We ran r²SCAN+rVV10 on hexagonal PbSnSeTe (P63mc, #186) and found that its ρ is 5.822 g/cm^3, its mean NN distance is 2.858 Å, its lattice parameter along the a axis is 4.088 Å, its lattice parameter c is 20.99 Å and its average distance from the Pb site to its 3 nearest neighbors is 2.812 Å.
When epsilon-NbN (pressurized to 1.5 GPa) is calculated with r²SCAN, the density of electronic states g(E) within roughly 0.2 eV on either side of the Fermi level is 0.553 states/eV per atom.
When orthorhombic La3CeCu2O8 (Amm2, #38) is calculated with r²SCAN, the calculated band-gap energy is 0.00 eV.
When rhombohedral InGeP (R3m, #160) is calculated with RPA@r²SCAN, the E_f is 0.07 eV per atom.
In the lab, Cs2AgBiCl6 (Fm-3m) shows a volume of 31.43 Å³/atom (293 K, diffraction). When Cs2AgBiCl6 double perovskite is calculated with PBEsol, the volume per atom is 30.4 Å³/atom.
When orthorhombic WCu6Ti5 (Cmmm, #65) is calculated with r²SCAN, the density of electronic states g(E) within roughly 0.4 eV on either side of the Fermi level is 0.939 states/eV per atom.
We ran PET-OMat-S (machine-learned potential) on FeCoPd4Pt10 (C2/m) and found that its frequency of the lowest Γ-point optical mode (negative values denote imaginary frequencies) is 45.54 cm⁻¹.
We ran r²SCAN-L on tetragonal Sc3CoPt2 (P4/mmm, #123) (pressurized to 4 GPa) (remark: doubtful) and found that its net spin moment is 0.14 μB/atom.
When hexagonal La2S2HF (P-6m2, #187) is calculated with PBEsol, the volume per atom is 18.2 Å³/atom.
Experimentally, unstrained C6H6S6 (P21/c) has a volume of 13.81 Å³/atom (293 K, diffraction). When monoclinic C6H6S6 (P21/c, #14) (uniaxially strained by +2.4% along [010]) is calculated with rVV10, the volume per atom is 13.4 Å³/atom.
When orthorhombic Fe5Al3 (Cmmm, #65) (uniaxially strained by +1.5% along [001]) is calculated with HSE06 (remark: doubtful: the cells may be in different spin or electronic states, so their differences needn't come from the stated change), the density of electronic states g(E) within roughly 0.2 eV on either side of the Fermi level is 0.279 states/eV per atom, the spin polarization near the Fermi level is -14.15 % and the largest on-site spin moment is 2.933 μB.
When MgZn4O5 (Immm) is calculated with MACE-MPA-0+D3(BJ) (machine-learned potential), the bulk modulus K is 186 GPa.
When rhombohedral MnPtTe (R3m, #160) (uniaxially strained by -1.5% along [1-100]) is calculated with SOGGA, the net spin moment is 0.00 μB/atom.
We ran PBEsol on cubic RhPtNiGa (F-43m, #216) and found that its frequency of the lowest Γ-point optical mode (negative values denote imaginary frequencies) is 134.5 cm⁻¹.
When Sc5AsTe4 (Immm) is calculated with SCAN+rVV10, the volume per atom is 24.2 Å³/atom.
When tetragonal Ti6MnCo (I4/mmm, #139) (pressurized to 4.5 GPa) is calculated with r²SCAN, the volume per atom is 14.6 Å³/atom.